When NiRu (P4/mmm, tetragonal) (+1.5% shear strain between [001] and [100]) is calculated with PET-OMAD-S (machine-learned potential) (remark: without LO-TO splitting), the highest zone-center phonon is 254 cm⁻¹.
We ran DFT (r2SCAN) on silver tetrafluoroaurate (AgAuF4) (I4/mcm, tetragonal) (-2% biaxial strain in the (001) plane) and found that its lattice constant a is 5.590 Å, its lattice constant c is 11.02 Å, its density is 7.344 g/cm³, its mean distance to the nearest neighbour is 2.048 Å, its shortest distance from Ag to its first shell of neighbours is 2.472 Å and its longest distance from Ag to its first shell of neighbours is 2.472 Å. When unstrained AgAuF4 (I4/mcm) is measured, a = 5.791, c = 10.817 Å (synchrotron powder XRD).
When BiNa2SbO6 (R3, rhombohedral) is calculated with DFT (r2SCAN), the electron effective mass is 0.45 electron masses.
When M'-type lutetium tantalate (+2% uniaxial strain along [010]) is calculated with HSE06@PBE, the calculated band gap is 6.09 eV.